Crystal; Symmetry; System; Method; Remark; Result; measured
Cd3Se2Te; Imm2; (100) surface, 13.2 Å film; bond-order (force field); -; surface energy γ 0.67 J m-2; -
YFeGe2; R-3m; -; DFT-LDA; not the ground state; total magnetic moment per atom 0.00 Bohr magnetons per atom; -
CdInPSe; R3m, no. 160; -; DFT (PBEsol); -; θD from the mean sound velocity 235.0 K; -
Mg₃Cd₂ZnSe₆; P3m1, no. 156; neutral cadmium-site vacancy (site 1 of 2), relative to the pure elements, supercell of 48 atoms; mBEEF; doubtful: it includes the strain energy of another functional's geometry; formation energy 3.74 eV; -
Ge₆SSe₃Te₂; P3m1, no. 156; neutral sulfur antisite on the selenium site (site 2 of 3), relative to the pure elements, supercell of 36 atoms; MACE-MPA-0 (machine-learned potential); -; formation energy 0.07 eV; -
Zr8C3N2; C2/m; O substituting for C (site 2 of 2), 1 in 6; HSE06 hybrid DFT; -; substitution energy E_sub -2.52 eV; -
Ga (gallium); Cmcm, no. 63; (0 1 0) surface plane, film 8.0 angstroms in thickness; r²SCAN+D3(BJ); -; workfunction 4.50 eV; Ga (Cmce): work function 4.2 eV
(112̄0) RbLi₂YCl₆ surface; R3̄, no. 148; film 9.7 angstroms in thickness; rev-vdW-DF2; -; ionization potential (IP) 7.34 eV; -